First-principles data

crystal, symmetry, system, theory, remark, result, lab value
InMoO3, No. 161, temperature: 300, r2SCAN+U, without scattering by spins, "lattice thermal conductivity along the most conductive direction at room temperature (BTE, r2SCAN+U) 19.24 W/m·K; average lattice thermal conductivity of the isotopically pure crystal at room temperature (BTE, r2SCAN+U) 19.53 W/m·K; κ_ph,a (300 K, r2SCAN+U BTE) 19.20 W/m·K; r2SCAN+U phonon thermal conductivity in the b direction at room temperature from the Boltzmann transport equation 19.20 W/m·K; κ_L along c at room temperature (r2SCAN+U, phonon BTE) 19.24 W/m·K", -
PdZnAs, No. 216, -, r2SCAN meta-GGA, -, E_f -0.3 eV atom⁻¹, -
K4Sn3Nb8O24, R3m, -, r2SCAN meta-GGA, -, "charge-current spin polarization P_j (majority spin positive) 0.00 %; min. plasma freq. over all directions 2.35 eV; maximum directional plasma frequency ω_p,max 2.36 eV; resistivity–mean free path product 33.6 10⁻¹⁶ Ω m²; (ρλ)_min (best transport axis) 33.5 10⁻¹⁶ Ω m²; resistivity–mean free path product along the least favorable axis 33.8 10⁻¹⁶ Ω m²", -
NiPb2, No. 136, -, "r2SCAN, for the best-conducting or the mean polarisation", above a zero of ε1 at 1.32 eV that is too damped to count, lowest plasmon energy (best-conducting or mean polarization) 13.00 eV, -
K3LiFeH6, No. 167, -, r2SCAN+rVV10, -, G-modulus 21 GPa; Young's modulus (Y) 51 GPa, -
V3PtN, No. 221, -, r2SCAN meta-GGA, -, "volume-normalized absorption cross-section of a small spherical particle in water, averaged over λ = 400–700 nm 12.3 μm² per μm³", -
YIrO3, No. 63, temperature: 300, "Boltzmann equation in PET-MAD, on a structure that the potential relaxed and DFT didn't", -, "ratio of coherences' conductivity κ_C to total lattice thermal conductivity at room temperature (Boltzmann equation, machine-learned force field) 1.07 %; fractional four-phonon scattering rate Γ_4/Γ_tot of heat-carrying phonons at room temperature from the Boltzmann transport equation (BTE) using an ML interatomic potential 5.1 %; phonon MFP at 50% of cumulative κ_L at room temperature from the Boltzmann transport equation with an MLIP 44.8 nm; κ_L along a at room temperature (MLIP, BTE) 27.66 W/m·K; κ_lat along the b axis at room temperature from the phonon Boltzmann equation with a machine-learned potential 14.28 W/m·K; c-axis κ_lat at room temperature from Boltzmann transport with a machine-learned force field 20.35 W/m·K", -
η-Mn3N2, No. 139, -, r2SCAN+DMFT at 600 K, -, "relative change in resistivity for a tenfold reduction in the assumed scattering rate 2 %; κ_e(600 K) from paramagnetic DMFT 6.2 W/m·K; S²σ (paramagnetic, DMFT, T = 600 K) 0.8 μW/(cm K²)", -
HgIn, Pm-3m, "wavelength: 633, thickness: 10", "PBEsol, from the optical spectrum", -, conduction-electron plasma energy 9.94 eV, -
Mg3B5C, No. 189, -, r2SCAN meta-GGA, -, E_f -0.2 eV atom⁻¹, -
ThZr6Ni7In3PbBi3, No. 146, "temperature: 900, bands: hse06, carriers: electrons, doping: 19", "AMSET without the carriers' screening of phonons (r2SCAN's bands fitted to HSE06's, with spin-orbit coupling)", -, "S (AMSET, n_e = 10¹⁹ cm⁻³, T = 900 K) -249 μV K⁻¹; n-type PF_max at 900 K calculated with AMSET 67.1 μW/(cm K²); n-type PF_max at 900 K (AMSET, best axis) 74.9 μW/(cm K²); n-type power factor anisotropy at 900 K (AMSET, best-axis peak over worst-axis value at the same doping) 1.4; ZT at optimal n-type doping (T = 900 K, assumed κ_L) 2.03", -
InPS, No. 198, -, HSE06 hybrid DFT, -, computed min. direct gap 1.62 eV; computed band gap including spin-orbit coupling 1.29 eV, -
TaMoO4, No. 109, temperature: 300, r2SCAN+U, without scattering by spins, "lattice thermal conductivity along the most conductive direction at room temperature (BTE, r2SCAN+U) 19.18 W/m·K; average lattice thermal conductivity of the isotopically pure crystal at room temperature (BTE, r2SCAN+U) 16.63 W/m·K; κ_ph,a (300 K, r2SCAN+U BTE) 14.97 W/m·K; r2SCAN+U phonon thermal conductivity in the b direction at room temperature from the Boltzmann transport equation 14.97 W/m·K; κ_L along c at room temperature (r2SCAN+U, phonon BTE) 19.18 W/m·K", -
Pt7Te6, R-3m, -, r2SCAN+D4, -, cell volume per atom 23 Å^3/atom, -
LaNdAl2O6, R32, (01-18) surface, r2SCAN meta-GGA, -, surface energy σ 1.6 J m-2, -
LiBaIrF6, No. 163, -, r2SCAN meta-GGA, -, incompressibility 54 GPa, -
CaZrSb, I4/mmm, (001) surface, r2SCAN meta-GGA, -, work function φ 2.2 eV, -
La4Sc3AlO12, No. 2, -, r2SCAN meta-GGA, without LO-TO splitting, highest Γ-point phonon frequency 708 cm^-1, -
Zn4Al13O22(NO2)2F, No. 2, -, r2SCAN+rVV10, -, total magnetic moment per atom 0.0 μ_B/atom, -
WRe3Co, No. 38, -, r2SCAN meta-GGA, -, incompressibility 325 GPa, -
ZnTa2O6, No. 44, -, r2SCANh, -, cell volume per atom 12 Å^3/atom, ZnTa2O6 (Pbcn): volume 11.32 Å³/atom (diffraction)
LiBO2, Cmc21, -, r2SCAN meta-GGA, -, cell volume per atom 10 Å^3/atom, LiBO2 (P21/c): volume 9.26 Å³/atom (diffraction)
WRuGe, No. 216, -, HSE06 hybrid DFT, -, total magnetic moment per atom 0.0 μ_B/atom, -
ZnNiO2, No. 166, temperature: 300, Boltzmann equation in r2SCAN+U, without scattering by spins, "average κ_lat (r2SCAN+U, 300 K) 12.3 W/m·K; κ_lat along the lowest-conductivity axis (T = 300 K, BTE, r²SCAN+U) 12.32 W/m·K; lattice thermal conductivity anisotropy κ_max/κ_min at room temperature (r2SCAN+U, BTE) 1.00", -